Computed values

MnBi2Te4, sheet, two layers, parallel, Te over Bi; PET-OMat-S+D3(BJ) (machine-learned potential); binding energy of the two layers: 0.370 J/m²
Bi2S3, nanosheet, 180°-twisted bilayer, S-on-S stacking; PET-OMat-S+D3(BJ) (machine-learned potential); binding energy of the two layers: 0.173 J/m²
cubic perovskite SrSnO3; rigid-ion Morse (force field); volume: 13 Å³ per atom [experimental value: SrSnO3 (Pnma): volume 13.07 Å³/atom (diffraction)]
ThAu [Cmcm]; PET-OMat-S (machine-learned potential); volume: 26 Å³ per atom